Calculated properties

With r²SCAN with independent particles and HSE06's gap, we obtain for Li2ZrN2 (P-3m1, no. 164) (gap: HSE06, wavelength: 589, thickness: 500) a polarization-dependent absorption edge shift of 0.08 eV, an absorption coefficient at 589 nm of 0.00 per μm, a maximum theoretical power conversion efficiency (PCE) of a solar absorber layer 500 nm thick of 0.8 %, a high-frequency dielectric constant ε∞ in the independent-particle approximation of 6.40 and an Abbe number of 12.5. With phonons alone in r²SCAN, at 300 K, we obtain for orthorhombic RhGe a conduction-electron mean free path at room temperature calculated with r2SCAN plus any correction for spin-orbit interaction of 3.6 nm and a resistivity due to phonon scattering at room temperature, calculated with the r2SCAN functional and any correction for spin-orbit interaction of 41.29 uOhm cm. Calculations on a Ca2LaRh(010) slab (Pnma, no. 62) with r2SCAN meta-GGA yield a surface formation energy of 0.60 J/m^2. With r2SCAN meta-GGA, we obtain for LaBN2 (P-1, no. 2) a volume per atom of 12.8 Å3/atom. Measurements on it find a volume of 12.64 Å³/atom (diffraction).